| crystal | space group | case | method | remark | result | experiment |
|---|---|---|---|---|---|---|
| HoBi | Fm-3m | - | DFT-PBE | - | DOS near EF (about ±0.2 eV) 7.411 states/eV per atom; mean carrier speed at the Fermi energy 0.347 10⁵ m/s; degree of spin polarisation around EF -97.60 %; largest single-site spin moment (m_max) 3.793 Bohr magnetons | ordered moment = 10.3 μB (tetragonally distorted rock-salt, antiferromagnetic, single crystal, for Ho, single-crystal neutron diffraction refinement) |
| Mn₂Sb | P4/nmm, tetragonal | (100) surface, 3.9 Å thin film | DFT-PBEsol | not the ground state | DOS near EF (about ±0.2 eV) 0.970 states/eV per atom; largest single-site spin moment (m_max) 3.268 Bohr magnetons | - |
| CoRu | - | film with its surfaces parallel to the (001) planes, ca. 12 Å thick | DFT-r2SCAN | - | DOS near EF (about ±0.2 eV) 1.258 states/eV per atom; degree of spin polarisation around EF -7.20 %; largest single-site spin moment (m_max) 1.852 Bohr magnetons | - |
| MoAg | P2₁/m, monoclinic | (010) surface, 6.1 Å thin film | r2SCAN+SOC | - | DOS near EF (about ±0.2 eV) 0.788 states/eV per atom | - |
| PdNiSi₂ | Pmn2₁, orthorhombic | - | DFT-PBEsol | - | DOS near EF (about ±0.2 eV) 0.292 states/eV per atom; isotropic shear modulus μ (Hill approximation) 69.43 GPa; isotropic Young's modulus in the Voigt–Reuss–Hill (VRH) scheme 184.1 GPa; ν (Hill average) 0.326; longitudinal wave speed cL in a polycrystal 6.224 km/s; speed of sound (shear waves, polycrystal) 3.165 km/s | - |
| B2 AlRu | Pm-3m | (110) surface, 4.2 Å film | DFT-PBE | - | DOS near EF (about ±0.2 eV) 1.502 states/eV per atom | - |
| CrGeTe₂ | Pnnm, orthorhombic | (001) surface, 4.0 Å thin film | DFT (LDA) | - | DOS near EF (about ±0.2 eV) 0.318 states/eV per atom; degree of spin polarisation around EF 99.43 %; largest single-site spin moment (m_max) 3.760 Bohr magnetons | - |
| NiSi₂ | Fm3̄m, cubic | (110) surface, 13.5 Å thin film | revPBE | - | DOS near EF (about ±0.2 eV) 0.298 states/eV per atom | - |
| CdSnAs₂ | R3̄m, rhombohedral | (112̄0) surface, 6.0 Å thin film | DFT (LDA) | - | DOS near EF (about ±0.2 eV) 0.744 states/eV per atom | - |
| MoNi | P4/nmm, tetragonal | (100) surface, 11.0 Å thin film | DFT-PBE | - | DOS near EF (about ±0.2 eV) 0.983 states/eV per atom | - |
| In₂Ga | Fmmm, orthorhombic | (010) surface, 7.2 Å thin film | PW91 | doubtful | DOS near EF (about ±0.2 eV) 0.459 states/eV per atom | - |
| CrMoCN | P3m1 | (11-20) surface, 5.6 Å film | DFT-PBE | doubtful | DOS near EF (about ±0.2 eV) 0.689 states/eV per atom | - |
| Al | - | film with its surfaces parallel to the (311) planes, thickness ~11 Å, Ti replacing the outermost Al atoms | DFT-PBEsol | doubtful | DOS near EF (about ±0.2 eV) 0.883 states/eV per atom | - |
| hexagonal antiperovskite NaBa₃N | - | (112̄0) surface, 8.3 Å thin film | r2SCAN+D3(BJ) | - | DOS near EF (about ±0.2 eV) 0.939 states/eV per atom | - |
| CuSbS₂ | Pmn2₁, orthorhombic | (100) surface, 3.9 Å thin film | DFT-PBEsol | doubtful | DOS near EF (about ±0.2 eV) 0.088 states/eV per atom | - |
| RhCuAl₂ | C2/m, monoclinic | (010) surface, 4.3 Å thin film | DFT-PBEsol | - | DOS near EF (about ±0.2 eV) 0.740 states/eV per atom | - |
| ordered Hf₀.₅Ti₀.₅Si₂ | Amm2, orthorhombic | (010) surface, 5.4 Å thin film | DFT-PBEsol | - | DOS near EF (about ±0.2 eV) 0.776 states/eV per atom | - |
| ordered W₀.₅Mo₀.₅Si₂ | Cmmm, orthorhombic | (100) surface, 9.0 Å thin film | DFT-r2SCAN | - | DOS near EF (about ±0.2 eV) 0.388 states/eV per atom | - |
| ZrTaN₂ | C2/m, monoclinic | (010) surface, 4.6 Å thin film | DFT-PBEsol | - | DOS near EF (about ±0.2 eV) 0.719 states/eV per atom | - |
| anatase IrO2 | I41/amd | (001) surface, 12.1 Å film | WC | - | DOS near EF (about ±0.2 eV) 0.740 states/eV per atom | - |
| Heusler Ni₂MnSn | Fm3̄m, cubic | - | DFT-PBEsol | - | DOS near EF (about ±0.2 eV) 0.642 states/eV per atom; mean carrier speed at the Fermi energy 4.460 10⁵ m/s; degree of spin polarisation around EF -27.18 %; largest single-site spin moment (m_max) 3.437 Bohr magnetons | - |
| Hf₂CN | P4/mmm, tetragonal | (110) surface, 9.1 Å thin film | AM05 | - | DOS near EF (about ±0.2 eV) 0.183 states/eV per atom | - |
| PdZnAl₄ | I422, tetragonal | (100) surface, 6.2 Å thin film | DFT-PBE | doubtful | DOS near EF (about ±0.2 eV) 0.482 states/eV per atom | - |
| Mn2SbPSe6 | R3 | - | DFT-r2SCAN | - | DOS near EF (about ±0.2 eV) 0.291 states/eV per atom; degree of spin polarisation around EF 98.05 %; largest single-site spin moment (m_max) 4.052 Bohr magnetons | - |
| CuAl3 | Pm-3m | - | DFT-PBEsol | - | DOS near EF (about ±0.2 eV) 0.351 states/eV per atom; mean carrier speed at the Fermi energy 12.81 10⁵ m/s | - |
| IrNiCuAl3 | P4mm | (110) surface, 8.4 Å film | DFT-r2SCAN | - | DOS near EF (about ±0.2 eV) 0.381 states/eV per atom | - |
| Si₂CGe | R3m, rhombohedral | (112̄0) surface, 8.4 Å thin film | revPBE | doubtful | DOS near EF (about ±0.2 eV) 0.287 states/eV per atom | - |
| NbSSe | P6₃mc, hexagonal | two-dimensional structure, 4 layers thick | DFT (LDA) | - | DOS near EF (about ±0.2 eV) 0.902 states/eV per atom | - |
| B2 MgLa | Pm-3m | (110) surface, 8.4 Å film | DFT-PBE | - | DOS near EF (about ±0.2 eV) 1.094 states/eV per atom | - |
| NiSi | - | film with its surfaces parallel to the (001) planes, thickness ~14 Å, Pt replacing the outermost Ni atoms | PBE+rVV10L | - | DOS near EF (about ±0.2 eV) 0.330 states/eV per atom | - |
| HfZrVN₃ | P3m1, trigonal | (112̄0) surface, 9.5 Å thin film | DFT-PBE | doubtful | DOS near EF (about ±0.2 eV) 0.466 states/eV per atom | - |
| Ti2RuCu | P4/mmm | - | DFT-PBEsol | - | DOS near EF (about ±0.2 eV) 0.958 states/eV per atom; mean carrier speed at the Fermi energy 2.668 10⁵ m/s | - |